Calculated properties

With r2SCAN, we obtain for Ru5Rh [C2/m] a density of states within about 0.4 eV of the Fermi level of 0.831 states/eV per atom.

Calculations on Ta2Ru [P4/mmm] with BEEF-vdW yield an energy of formation of -0.28 eV/atom.

Calculations on the (010) surface of Ag2CdSiSSe3 [Cm] (8.2 Å film) with r2SCAN yield a surface energy of 0.40 J/m2.

With HSE06, we obtain for CaTiF6 [Fm-3m] a volume of 17.6 Å³/atom. Experiment gives CaTiF6 (R-3m) a volume of 16.99 Å³/atom (diffraction).